Computed values

compound & symmetry & case & functional & magnetic moment [μB per atom] & experiment \\
\hline
Co₂CrCuN & P4/mmm & - & r²SCAN & 1.09 & - \\
Cu₃Ni₂ & Immm & +2% biaxial strain in the (100) plane, other dimensions held & AM05 & 0.06 & - \\
LaCuV2O7Cl & P4/mmm & on the lattice of LaCuTa2O7Cl & r²SCAN & 0.08 & - \\
F₅NiRb₂ & P4/mmm & spins ferromagnetic & OFR2 & 0.12 & - \\
BaFeP₂Pt & F222 & -4.5% uniaxial strain along [110] & r²SCAN & 0.00 & - \\
Ag₆HfMg₃Ti₂ & Cmmm & on the lattice of Mg3HfTi2Pd6 & GGA-PBEsol & 0.18 & - \\
Co₃Nb₂Zn₂ & R3̄m & spins alternating (10-10) planes & GGA-PBEsol & 0.00 & - \\
β-cobalt tetraborate & - & spins alternating (001) planes & GGA-PBEsol & 0.00 & - \\
Fe₄Ni₅Pd₄ & I4/m & - & r²SCAN & 1.34 & - \\
FeGaMn & Pnma & - & N12 & 1.62 & - \\
TiCoPtAl & F-43m & - & r2SCAN-L & 0.50 & - \\
inverse Heusler Fe2CoSi & F-43m & +3% biaxial strain in the (001) plane, other dimensions held & r²SCAN & 1.42 & unstrained Fe2CoSi (inverse Heusler Xa (Hg2CuTi type), F-43m): saturation moment per atom = 1.248 μB \\
BaCaMnO4 & I4mm & +1% uniaxial strain along [001] & r2SCAN+rVV10 & 0.00 & - \\
Cu2CrI6 & R3 & - & r2SCAN+rVV10 & 0.31 & - \\
BaF₆InV & P3m1 & spins parallel & GGA-PBEsol & 0.22 & - \\
GaMn₃ & P6₃/mmc & - & HSE06 & 2.49 & GaMn3 (tetragonal D0_22, I4/mmm): saturation moment per atom = 0.25 μB (approximate value) \\